{"compound": "β-Si3N4", "space_group": "P63/m", "system": "started as P63", "method": "PET-OMat-S (machine-learned potential)", "cell volume per atom [Å^3/atom]": 10.6, "experiment": "volume = 10.40 Å³/atom (295 K, diffraction)"}
{"compound": "Ni3Hf2S2", "space_group": "R-3m", "method": "DFT-PBEsol", "lowest ω_opt(Γ) (< 0 if imaginary) [cm^-1]": -56.00}